Q: What does Meep, on r²SCAN give for TiAl2Si (I4/mmm, no. 139)?
A: The dense-line contrast of the mask is 90.4 % and the best focus (BF) difference between two pitches on the photomask is 13.3 nm.

Q: What does HSEsol give for calcium-ferrite-type CaGa2O4?
A: The average volume per atom is 10.0 Å3/atom.
In experiments on CaGa2O4 (P21/c), the volume is 13.29 Å³/atom (diffraction).

Q: What does Meep, on PBEsol give for Ti8C4N3 (C2/m, no. 12) (gap: HSE06, wavelength: 365, period: 100, width: 30, height: 150)?
A: The wire-grid polarisation extinction ratio for 365 nm light is 32.9 dB and the wire grid polarizer transmission (365 nm) is 64 %.

Task: estimate the linear response in r²SCAN result for InGeO2 (R3m, no. 160).
Answer: λ 2.21

Task: estimate the r2SCAN meta-GGA result for In2AsP (P-4m2, no. 115).
Answer: high-frequency dielectric constant ε_∞ (r2SCAN) 11.03

Q: What does r2SCAN meta-GGA give for GdPd (Cmcm, no. 63) (remark: the magnetic order is undecided)?
A: The max. atomic moment is 7.13 Bohr magnetons, the μ_0M_s is 1.89 T, the abs((N_↑ − N_↓)/(N_↑ + N_↓)) at E_F is 2 % and the magnetic energy difference ΔE = E_other − E_FM (lowest-energy other order) is 2 meV per magnetic atom.
In the lab, it shows a saturation magnetisation of 2.02 T (CrB type, polycrystal, 3.95 K, vibrating sample magnetometer).

Task: estimate the rev-vdW-DF2 result for AgCuAl2S4 (I-42m, no. 121).
Answer: calculated band gap E_g 1.29 eV

Q: What does r2SCAN meta-GGA give for the B-type Y2O3(20-1) surface?
A: The surface energy σ is 0.91 J m⁻².
As measured, Y2O3 (monoclinic, C2/m) has a mean surface energy of 2.78 J/m² (surface enthalpy).

Q: What does an NMR calculation (GIPAW in PBEsol) give for SiPN3 (P21, no. 4) (element: P)?
A: The maximum ³¹P shielding span is 203 ppm.

Q: What does r²SCAN, with independent particles give for SrGdBi (P4/nmm, no. 129)?
A: The extinction coefficient k of the film at 193 nm is 1.79 and the 193 nm refractive index (RI) of the film is 1.29.

Q: What does r²SCAN+rVV10 give for Ca6Bi3O (Cmc21)?
A: The theoretical density is 4.45 g cm⁻³, the E_compound − E_competing phases is 160 meV atom⁻¹, the cohesive energy (E_coh) is 3.73 eV atom⁻¹ and the D(E_F) is 0.31 per eV per atom.

Task: estimate the HSE06 hybrid DFT result for Cu2BeSiTe4 (I-42m, no. 121).
Answer: calculated band gap E_g 0.81 eV